DFT results

According to SevenNet-l3i5 (machine-learned potential), In2AlGaN4 [P3m1] (+1.6% uniaxial strain along [11-20]) has a volume per atom of 14 A^3/atom.
At the r2SCAN level, Mo2ZrHfSi2 [Pmc21] (-1.6% biaxial strain in the (001) plane) shows a volume per atom of 16 A^3/atom.
At the PBE level, lacunar spinel AlV4S8 [F-43m] (+3.38% shear strain between [001] and [110]) shows a mean density of states in a window of roughly ±0.4 eV centred on E_F of 0.407 states/eV per atom, a spin polarization ratio near the Fermi energy of -27.64 %, a highest spin moment of any atom of 1.258 μ_B, an elastic strain energy of 3.298 meV/atom and a stress in shear of 1.759 GPa.
At the PBEsol level, Ni2MnSb [P63/mmc] shows a mean density of states in a window of roughly ±0.2 eV centred on E_F of 0.610 states/eV per atom, a spin polarization ratio near the Fermi energy of -8.62 % and a highest spin moment of any atom of 3.616 μ_B.
According to HSE06@PBE, ordered Cd0.5Zn0.5Se [R3m] has a theoretical E_g^dir of 1.427 eV. Experimentally, Cd0.5Zn0.5Se (alloy, F-43m) has a band gap of 2.1 eV (experimental value quoted from Adachi's 2009 compilation).
At the PET-OMat-S (machine-learned potential) level, trizinc diantimonide [Pn-3m] shows a volume per atom of 26 A^3/atom.
At the PW91 level, Sn2SiC3 [Cm] shows a mean density of states in a window of roughly ±0.2 eV centred on E_F of 0.234 states/eV per atom.
According to Tersoff (force field), wurtzite GaN [P63mc] (at 5 GPa) (remark: without LO-TO splitting) has a highest-frequency Γ mode without LO–TO splitting of 814 cm^-1. As measured, GaN (P63mc) at ambient pressure has a highest zone-centre phonon of 692 cm⁻¹ (300 K, inelastic x-ray scattering).
At the PBEsol level, theta-alumina (+3% uniaxial strain along [010]) shows a hole effective mass (harmonic mean over directions) of 5.233 m0.
At the HSE06@PBE level, SnSi2O6 [C2] shows a theoretical band gap of 5.1 eV.
According to PBE, Ga4P2AsSb [Pmm2] (+2% biaxial strain in the (100) plane) has an elastic strain energy of 7.196 meV/atom and an average in-plane normal stress (+ tensile, − compressive) of 2.463 GPa.
At the PBE level, lithium manganese(III) oxide [P2/c] (at 6 GPa) shows a theoretical band gap of 1.0 eV.